Computed values

compound  symmetry  case  method  remark  calculated band-gap energy [eV]  experiment
Pb₄H₆Cl₁₀Si₄  P-1, triclinic  [100] axis strained uniaxially by -1.2%  B3PW91  -  3.3  -
Na₂LaYTe₄  P2/m, monoclinic  -  TPSSh  -  1.9  -
calcite-type aluminum orthoborate  R-3c, rhombohedral  -  RS-DDH  -  9.3  -
wurtzite beryllium selenide  P6₃mc, hexagonal  -  TPSSh  -  4.0  BeSe (F-43m): band gap 4.2 eV
AgAlO2  P63/mmc  -  r2SCAN  -  1.9  AgAlO2 (Pna21): band gap 2.95 eV (powder)
BaTa2Se2S4  Cm  at 2 GPa  r²SCAN0  -  2.5  -
HfAlN  P4/nmm, tetragonal  -  r2SCAN  -  0.0  -
C₁₀H₆Br₂N₂O₄  P-1, triclinic  -  LDA  -  1.2  -
BaLa₂SnO₆  P4/mmm, tetragonal  -  HSEsol  -  0.0  -
CuOBr  Pna2₁, orthorhombic  with the lattice vectors of CuOCl  r²SCAN+D3(BJ)  -  0.0  -
MgReF₆  R-3, rhombohedral  under 10 GPa pressure  r2SCAN  -  2.5  -
C7H3ClN2O2  P-1  +1.6% uniaxial strain along [010], other dimensions held  DD-RSH-CAM  -  5.8  -
Zr₂FeIn₃  P6₃/mmc, hexagonal  -  HSE06  not the ground state  0.0  -
SrSbS₄  P-1, triclinic  -  LDA  -  0.6  -
C18H12  C2/c  at 1.5 GPa  r²SCAN+D3(BJ)  -  2.4  C18H12 (C2/c) at ambient pressure: optical gap 3.3 eV (20 K, transmission EELS)
C4H9NO2Se  P-1  -  LDA  -  3.7  -